Compound & Symmetry & Case & Theory & Remark & Average volume per atom [A^3/atom] & observed \\
\hline
MoSnS$_2$Se$_2$ & Pm, no. 6 & - & rev-vdW-DF2 & - & 23 & - \\
ordered Ba$_{0.5}$Ca$_{0.5}$As & P-6m2, no. 187 & - & DFT (LDA) & - & 29 & - \\
ordered Mg$_{0.5}$Hg$_{0.5}$S & P-4m2, no. 115 & - & DFT-r2SCAN & - & 24 & - \\
lithium niobite & R3m, no. 160 & - & PET-OMat-S (machine-learned potential) & - & 10 & LiNbO2 (P63/mmc): volume 9.66 Å³/atom (diffraction) \\
Ga$_3$AlN$_2$As$_2$ & R3m, no. 160 & - & DFT-HSE06 & - & 17 & - \\
Zn$_3$Y & Pm-3m, no. 221 & - & SCAN & - & 19 & Zn3Y (Pnma): volume 18.62 Å³/atom (diffraction) \\
silver lanthanum molybdate & I-4, no. 82 & -1.5% biaxial strain in the (001) plane & SevenNet-l3i5 (machine-learned potential) & - & 14 & - \\
Zr$_3$Ti$_2$NbN$_6$ & P3m1, no. 156 & - & DFT-PBEsol & - & 11 & - \\
NbPt & Amm2, no. 38 & +1% uniaxial strain along [001] & DFT (LDA) & - & 16 & - \\
Ta$_8$Ag & I4/mmm, no. 139 & - & DFT-PBEsol & - & 18 & - \\
InGaBP$_3$ & Cm, no. 8 & - & DFT-HSE06 & - & 18 & - \\
YPtAuAg & I-4m2, no. 119 & -0.5% uniaxial strain along [001] & DFT-HSE06 & - & 19 & - \\
MgCdZn$_2$S$_4$ & P-42m, no. 111 & - & WC & - & 21 & - \\
Si$_3$C & C2/m, no. 12 & - & BLYP & - & 16 & - \\
FrCdCl$_3$ & Pm-3m, no. 221 & - & optPBE-vdW & - & 30 & - \\
molybdenum trisulfide & Imma, no. 74 & - & GFN1-xTB (tight binding) & - & 19 & - \\
Cu2ZnGeTe4 & I-42m & - & DFT-r2SCAN & - & 27 & - \\
Ni$_3$Pb & Pm-3m, no. 221 & - & DFT-PBEsol & - & 13 & - \\
Al$_2$NP & Pmc2$_1$, no. 26 & -1.5% uniaxial strain along [010] & DFT-PBEsol & - & 15 & - \\
SnRuGe & F-43m, no. 216 & - & MS0 & - & 19 & - \\
BaScZn & P4/mmm, no. 123 & - & DFT (LDA) & - & 27 & - \\
CdAl$_2$Te$_4$ & P4/nbm, no. 125 & - & MACE-MPA-0 (machine-learned potential) & - & 31 & - \\
BaCaMg & I4mm & -1% biaxial strain in the (110) plane & WC & doubtful: it relaxed to a cell whose proportions differ from the given one's by over 8% & 38 & - \\
CaCu$_2$SiTe$_4$ & I-42m, no. 121 & - & r2SCAN+D3(BJ)-ATM & - & 29 & - \\